Calculated properties

MgNb3N4 in Cmmm, (201) surface | DFT (r2SCAN) | work function: 2.82 eV
Rh4YGe2(211) slab in Pnma | DFT (r2SCAN) | work function: 3.98 eV
TiHf2N(100) slab in Cmmm | DFT (r2SCAN) | work function: 3.99 eV
WTiB3(101) slab in Cmcm | DFT (r2SCAN) | work function: 4.47 eV
Ni2Mg3Sc2(111) slab in Cmmm, non-spin-polarized | DFT (r2SCAN) | work function: 3.80 eV
Ni6Pr12Ge(211) slab in Im-3, non-spin-polarized | DFT (r2SCAN) | work function: 2.77 eV
bcc chromium metal(321) slab | DFT (r2SCAN) | work function: 4.10 eV; vs experiment: Cr (Im-3m): work function 4.5 eV
Ru2LuSi2(001) slab in I4/mmm | DFT (r2SCAN) | work function: 2.69 eV